{"formula": "2H-ScCuO₂", "sg": "P6₃/mmc", "case": "strained +1.5% in shear between [11-20] and [1-100]", "expt.": "unstrained ScCuO2 (3-layer polytype, R-3m): optical gap 3.88 eV (powder, UV-vis absorption spectra)", "xc": "AK13", "theoretical minimum direct band gap [eV]": 2.800}
{"formula": "AsN9", "sg": "R-3", "xc": "DSH", "theoretical minimum direct band gap [eV]": 6.262}
{"formula": "C₂₆H₁₀F₄S₄", "sg": "P2₁/c", "case": "under 1.5 GPa pressure", "xc": "RS-DDH", "theoretical minimum direct band gap [eV]": 3.362}
{"formula": "SbAlO₃", "sg": "Cm", "xc": "DSH", "theoretical minimum direct band gap [eV]": 4.577, "median of the optical transition energies [eV]": 8.950}
{"formula": "Mg₆SSe₄Te", "sg": "P3m1", "xc": "HSE06@PBE", "theoretical minimum direct band gap [eV]": 2.397}
{"formula": "Pb₃SnSe₃Te", "sg": "Amm2", "xc": "HSE06", "theoretical minimum direct band gap [eV]": 0.194, "median of the optical transition energies [eV]": 2.586}
{"formula": "LaH₃", "sg": "P6₃/mmc", "expt.": "LaH3 (Fm-3m): optical gap 1.87 eV", "xc": "HSE06", "theoretical minimum direct band gap [eV]": 2.986}
{"formula": "wurtzite InSb", "sg": "P63mc", "expt.": "InSb (F-43m): band gap 0.17 eV (298 K, direct)", "xc": "HSE06", "remark": "doubtful: the gap is so narrow that the bands may be crossed or inverted", "theoretical minimum direct band gap [eV]": 0.094}
{"formula": "Al₄B₃P₃As₄", "sg": "R3m", "case": "+1.5% [0001] uniaxial strain, lateral dimensions fixed", "xc": "HSE06", "theoretical minimum direct band gap [eV]": 1.319}
{"formula": "Ga5AlP5As", "sg": "P3m1", "xc": "HSE06", "theoretical minimum direct band gap [eV]": 1.929}
{"formula": "C₄₂F₂₈", "sg": "P-1", "xc": "rVV10", "theoretical minimum direct band gap [eV]": 1.344}
{"formula": "InSeBr", "sg": "P3m1", "xc": "HSEsol", "theoretical minimum direct band gap [eV]": 2.518}
{"formula": "Ba₃SSe₂", "sg": "P-3m1", "case": "+2% (11-20) biaxial strain, out-of-plane dimension fixed", "xc": "HSE06", "theoretical minimum direct band gap [eV]": 3.142, "E_strain [meV/atom]": 7.595, "average in-plane normal stress (+ tensile, − compressive) [GPa]": 1.719}
{"formula": "KGaSe2", "sg": "I-42d", "case": "on the lattice of KInSe2", "xc": "DD-r2SCANH", "theoretical minimum direct band gap [eV]": 2.962}
{"formula": "ordered Fe₂Si₁.₅Ge₁.₅", "sg": "C222", "case": "ε_[001] = +0.75%, uniaxial", "xc": "HSE06", "theoretical minimum direct band gap [eV]": 0.772}
{"formula": "GaAl₃P₂Sb₂", "sg": "Amm2", "case": "ε_[001] = -1%, uniaxial", "xc": "DD-RSH-CAM", "theoretical minimum direct band gap [eV]": 1.137}
{"formula": "C2H10N2Se5", "sg": "P21212", "xc": "DD-r2SCANH", "theoretical minimum direct band gap [eV]": 2.352}
{"formula": "CH₂ClI", "sg": "Pna2₁", "case": "(001)-plane biaxial strain: -0.5%", "xc": "PBE0", "theoretical minimum direct band gap [eV]": 5.359}
{"formula": "LiTcO₄", "sg": "Cmcm", "case": "lattice fixed to that of LiMnO₄", "xc": "HSE06", "theoretical minimum direct band gap [eV]": 4.521, "median of the optical transition energies [eV]": 8.506}
{"formula": "NaSrTiBiO₆", "sg": "F-43m", "xc": "HSE06", "theoretical minimum direct band gap [eV]": 2.464}
{"formula": "NaAg₃SnTe₄", "sg": "P-43m", "xc": "sX-LDA", "theoretical minimum direct band gap [eV]": 0.226}
{"formula": "YBr₃", "sg": "Pmmn", "xc": "HSE06", "theoretical minimum direct band gap [eV]": 4.453}
{"formula": "C₂₀H₁₄N₄", "sg": "P-1", "case": "under 3 GPa pressure", "xc": "DD-RSH-CAM", "theoretical minimum direct band gap [eV]": 3.530}
{"formula": "Mg4Zn2S3Te3", "sg": "P3m1", "xc": "r2SCANh", "theoretical minimum direct band gap [eV]": 2.474}
{"formula": "In₂HfSiO₇", "sg": "Cm", "case": "ε_[001] = -0.8%, uniaxial", "xc": "HSE06", "theoretical minimum direct band gap [eV]": 4.492, "E_strain [meV/atom]": 0.236, "uniaxial stress (tension positive) [GPa]": -0.935}
{"formula": "Sn₃Zn₃Se₄Te₂", "sg": "P3m1", "xc": "HSE06", "remark": "doubtful: the gap is so narrow that the bands may be crossed or inverted", "theoretical minimum direct band gap [eV]": 0.603}
{"formula": "NaLiSc₂S₄", "sg": "P3m1", "case": "under 8 GPa pressure", "xc": "HSE06", "theoretical minimum direct band gap [eV]": 3.356}
{"formula": "orthorhombic perovskite BaTiO₃", "expt.": "BaTiO3 (tetragonal, P4mm): smallest direct gap 3.13 eV (single crystal, 298 K, from k^2 extrapolation, optical absorption edge)", "xc": "HSE06", "theoretical minimum direct band gap [eV]": 4.377}
{"formula": "Pb2SeS", "sg": "P4/mmm", "case": "+1.5% shear strain between [001] and [110]", "expt.": "unstrained PbS0.5Se0.5 (alloy, Fm-3m): band gap 0.33 eV (300 K)", "xc": "HSE06", "theoretical minimum direct band gap [eV]": 0.671, "E_strain [meV/atom]": 0.394, "shear component of the stress tensor [GPa]": 0.300}
{"formula": "Hf₃Zr₂SSe₉", "sg": "P3m1", "xc": "HSE06+D3(BJ)", "theoretical minimum direct band gap [eV]": 1.854}
{"formula": "ordered Sr₀.₅Ca₀.₅Te₂", "sg": "P4/nbm", "xc": "GW (G0W0@r2SCAN)", "theoretical minimum direct band gap [eV]": 2.141, "median of the optical transition energies [eV]": 4.905}
{"formula": "LaVO₄", "sg": "I4₁/a", "xc": "revPBE0", "theoretical minimum direct band gap [eV]": 5.642}